Simulation summary

scheelite-type PbWO4, initial space group C2/c by HSE06 hybrid DFT (remark: doubtful: it includes the strain energy of another functional's geometry) → formation energy from the elements -1.88 eV atom⁻¹; vs measured: formation enthalpy -1121 kJ/mol, or -1.937 eV/atom (298 K, Kubaschewski's thermochemical tables)
tetragonal Ti5Pt3 in P-4m2 by vdW-DF (remark: doubtful: it includes the strain energy of another functional's geometry) → formation energy from the elements -0.79 eV atom⁻¹
trigonal LaAgCdP2 in P3m1 by r2SCAN meta-GGA → formation energy from the elements -0.83 eV atom⁻¹
hexagonal NaAgLiSb in P63mc by HSE06 hybrid DFT → formation energy from the elements -0.42 eV atom⁻¹
orthorhombic Cd2OSe in Pnma by SOGGA → formation energy from the elements -0.69 eV atom⁻¹
cubic TiPdNiAl in F-43m by AM05 → formation energy from the elements -0.67 eV atom⁻¹
hexagonal V4ZnCuC2 in P-6m2 by DFT (PBEsol) → formation energy from the elements -0.35 eV atom⁻¹
trigonal KGaAsH in P3m1 by DFT (PBEsol) → formation energy from the elements -0.39 eV atom⁻¹
orthorhombic CsAuZnSe2 in Cmme by rev-vdW-DF2 → formation energy from the elements -0.73 eV atom⁻¹
PtSn4 in Ccce by DFT (PBEsol) → formation energy from the elements -0.34 eV atom⁻¹
tetragonal K2NaLuF6 in I4/m by SG4 → formation energy from the elements -3.21 eV atom⁻¹
cubic HgInCl in F-43m by HSE06 hybrid DFT → formation energy from the elements -0.47 eV atom⁻¹
tetragonal Ti4Cu3Hg in I4/mmm by DFT (PBEsol) → formation energy from the elements -0.05 eV atom⁻¹
Ag2Pt5 in I4/mmm by HSE06 hybrid DFT → formation energy from the elements -0.02 eV atom⁻¹
Sc3VO4Cl4 in Fmm2 by BEEF-vdW → formation energy from the elements -2.77 eV atom⁻¹
tetragonal BaMg2Ge2 in I4/mmm by PET-OMat-S (machine-learned potential) → formation energy from the elements -0.48 eV atom⁻¹
orthorhombic MgSeO4 in Pmn21 by DFT (PBEsol) → formation energy from the elements -1.45 eV atom⁻¹; vs measured: MgSeO4 (phase not stated): formation enthalpy -968.04 kJ/mol (298 K)
TiCo5S6 in P-31m by DFT-LDA (remark: doubtful: it includes the strain energy of another functional's geometry) → formation energy from the elements -0.69 eV atom⁻¹
tetragonal TiRhAl6 in P4/mmm by DFT (PBEsol) → formation energy from the elements -0.43 eV atom⁻¹
TaMo3CN in Cm by DFT (PBEsol) → formation energy from the elements -0.35 eV atom⁻¹
orthorhombic Ti2IrCu5 in C222 by TM → formation energy from the elements -0.20 eV atom⁻¹
rhombohedral LaCuS2 in R-3m by vdW-DF (remark: doubtful: it includes the strain energy of another functional's geometry) → formation energy from the elements -1.52 eV atom⁻¹
MgZn2O3 in P31m by DFT (PBEsol) → formation energy from the elements -1.87 eV atom⁻¹
trigonal SrSn2Te3 in P-3m1 by TM → formation energy from the elements -0.76 eV atom⁻¹
trigonal In2AlNAs2 in P3m1 by SevenNet-l3i5 (machine-learned potential) → formation energy from the elements -0.17 eV atom⁻¹
rhombohedral Zn5SSe3Te in R3m by r2SCAN meta-GGA → formation energy from the elements -0.79 eV atom⁻¹
trigonal Hf3C2F in P-3m1 by r2SCAN-L → formation energy from the elements -1.33 eV atom⁻¹
tetragonal InAlPBi in P-4m2 by PET-OMAD-S (machine-learned potential) → formation energy from the elements -0.06 eV atom⁻¹
AlGa3Se4Te2 in Cm by HSE06 hybrid DFT → formation energy from the elements -0.65 eV atom⁻¹
orthorhombic Pb2HgSeTe2 in Imm2 by r2SCAN meta-GGA → formation energy from the elements -0.36 eV atom⁻¹
tetragonal MgY2Rh in P4/mmm by OFR2 → formation energy from the elements -0.46 eV atom⁻¹
tetragonal Ag2GaBS4 in I-4 by r2SCAN meta-GGA → formation energy from the elements -0.49 eV atom⁻¹